compound & space group & case & functional & remark & result & measured \\
\hline
Ca2HgH6 & I4/mmm & - & r²SCAN & - & density of electronic states g(E) within roughly 0.2 eV on either side of the Fermi level 0.060 states/eV per atom & - \\
Mn₆Zn₂CSe & P4/mmm, no. 123 & - & MACE-MPA-0 (machine-learned potential) & - & volume per atom 14.3 Å³ per atom & - \\
hcp silver & - & (101̄0)-plane biaxial strain: +2.4% & SCC-DFTB (tight binding) & - & volume per atom 19.5 Å³ per atom & unstrained Ag (P63/mmc): volume 17.81 Å³/atom (diffraction) \\
LiNbO3-type manganese metastannate & - & - & MACE-MPA-0 (machine-learned potential) & not the ground state & volume per atom 12.4 Å³ per atom & MnSnO3 (R-3): volume 12.02 Å³/atom (diffraction) \\
TiVO₄ & Cmmm, no. 65 & biaxially strained by +1.6% in the (100) plane, cell otherwise fixed & GGA-PBEsol & - & magnetization M 0.17 Bohr magnetons per atom & - \\
Suzuki phase Na₆MnCl₈ & - & - & GGA-PBE & - & largest local spin magnetic moment μ_spin 4.354 μB & - \\
Li₄AgCuP₂ & R3m, no. 160 & - & GGA-PBE & - & conduction-band effective mass 0.11 mₑ & - \\
ScAl₃N₄ & Cm, no. 8 & - & r²SCAN & - & density 3.326 g/cm³; average nearest-neighbour interatomic distance 1.909 angstrom; unit-cell parameter a 11.57 angstrom; cell parameter along the b axis 3.205 angstrom; unit-cell parameter c 5.598 angstrom; lattice angle β of the conventional cell 118.9 ° & - \\